bare TiN(100) surface, reaction [C4H9O3P]H* + HfCl4 → [C4H9O3P]HfCl3* + HCl at a full inhibitor layer of butylphosphonic acid (bound by BuPO3H2 → PC4H10O3* + ½ H2; 5.6 per nm²), less one molecule per cell,, cell footprint 1.78 nm² by r²SCAN+rVV10 (remark: an unconfirmed saddle) -> dTS(H–Cl), reacting atoms 1.39 Å, dTS(Hf–O), reacting atoms 2.06 Å, dTS(O–H), reacting atoms 1.53 Å, dTS(Hf–Cl), reacting atoms 2.67 Å
Cu self-diffusion along the Σ3 (112)[1-10] symmetric tilt grain boundary in fcc Cu by DFT (PBEsol) (remark: the same calculation in r2SCAN missed its lab check) -> diffusion activation energy along [1-10], including any defect formation 1.26 eV, diffusion activation energy along [11-1], including any defect formation 1.55 eV, activation energy in the easiest direction minus the bulk value -0.81 eV
amorphous phase of In-Ga-Zn-O with 1:1:2 cation stoichiometry, O atom (bonded to 3 In and 1 Ga at 1.85 to 2.37 Å), quenched structure 3, no defects by HSE06 on r²SCAN geometries (remark: such values missed their lab check; a learned potential made the glass) -> ¹⁷O quadrupole coupling C_Q (eQV_zz/h) -3.42 MHz
CaPbPd (Pnma), lattice constants ordered as b < a < c by DFT (r2SCAN) -> lattice parameter a 7.373 Å, b-axis lattice constant 4.727 Å, c lattice constant 8.198 Å; vs experimental value: a = 7.306, b = 4.658, c = 8.226 Å (powder X-ray diffraction, on the paper's own axes)
gas-phase silylation reaction TaCl5 + Si2Cl6 → Ta(SiCl3)Cl4 + SiCl4 by r²SCAN-D4//ωB97X-D3(BJ) (remark: not checked against measurements) -> ΔH of reaction at 298 K 39.2 kJ/mol
6-atom Co nanocluster on adsorbate-free beta-Si3N4(0001), lowest total energy among the structures sampled, no cluster-surface reaction by rev-vdW-DF2 (remark: the same calculation in r2SCAN+rVV10 missed its lab check; an atom lies within the surface; the surface is metastable, as it has a lower form) -> dissociation energy for loss of one atom as an isolated adatom 0.20 eV
interstitial fluorine in amorphous indium gallium zinc oxide (In:Ga:Zn = 3:1:1), at a site where it rests at charge -1 as a fluoride ion, with F bonded to Ga at 1.95 Å, Zn at 2.12 Å, In at 2.25 Å, Fermi level at the conduction band minimum, against ½F2 by HISS (remark: a learned potential made the glass; not checked against measurements; one site in one model; includes a lasting rearrangement of the glass) -> formation energy in charge state -1 -3.53 eV
a Si dangling bond (backed by two O and one Si) near the interface of SiO2 on Si(001) (model 2), 0.9 Å into the amorphous SiO2 from interface 1, total charge -1, reaction: Si-H + H in a bond of the channel → bare Si + H2 by HISS (remark: one path at one site in one model; the bonds that change differ from those named; an end point may not be fully relaxed; the path dips below its end; the same calculation in HSE06 missed its lab check) -> energy change of the reaction (products minus reactants) 0.96 eV
amorphous In-Ga-Zn oxide (In:Ga:Zn = 2:2:1), Ga atom (bonded to 4 O; 3.06 Å from the defect) at interstitial H (charge -1; as H on metal; nearest metals Ga at 1.7 Å, Zn at 1.8 Å, Zn at 2.7 Å, Ga at 3.0 Å and Ga at 3.1 Å) by DFT (r2SCAN) (remark: not checked against measurements; a learned potential made the glass; usually not the lowest form at this charge; without the cell's charged background, about 0.2 eV higher per unit of positive charge; with the core hole its sign may differ) -> initial-state Ga 1s core-level binding energy shift relative to the Ga average in the defect-free film -0.46 eV, Ga 1s binding energy shift without final-state effects, relative to the same atom in the absence of the defect 0.04 eV
dehydrated a-SiO2 surface carrying free OH groups (1.4 per nm²) alongside strained, exposed Si atoms, surface Si atom (bonded to 4 O, and to N of the adsorbate; 1.5 Å below the adsorbate-free surface's top heavy atom) beside intact adsorbed pyridine, adsorption density 0.69 nm⁻² by r²SCAN ΔSCF on r²SCAN+rVV10 geometries (remark: its lab check passed, but had no case like this; one small patch, and a learned potential made the glass; the surface is metastable, as it has a lower form) -> Si 2p3/2 core-electron binding energy (CEBE) from the adsorbate-free substrate's vacuum level on a scale anchored to one measured line 109.10 eV, silicon 2p3/2 core-electron binding energy shift (ΔCEBE) from the same level in the substrate 0.28 eV, initial-state component of the Si 2p3/2 binding energy shift with respect to the substrate line 0.63 eV, relaxation contribution to the Si 2p3/2 chemical shift with respect to the substrate peak -0.35 eV
reaction Ni(CH2CHCH2)(Cp)* + H* → Ni(CH2CHCH2)* + CpH* on Ni/Si-terminated NiSi(111) by rev-vdW-DF2 (remark: this method puts whole depositions too far uphill) -> surface reaction energy ΔE, each adsorbate in its own cell -1.98 eV
gaseous RuF3, 10 Pa in 100 Pa of N2 by unimolecular rate theory on ωB97M(2)//PBE0-D3(BJ) (remark: the same calculation in ωB97M-V missed its lab check on main-group rates; spin-orbit coupling is treated only roughly) -> lg(k_upper / s⁻¹) at 100 °C, one-step unimolecular decomposition, sum over channels -30.3, lg(k_upper / s⁻¹) at 200 °C, one-step unimolecular decomposition, sum over channels -21.4, lg(k_upper / s⁻¹) at 300 °C, one-step unimolecular decomposition, sum over channels -15.6, lg(k_upper / s⁻¹) at 400 °C, one-step unimolecular decomposition, sum over channels -11.6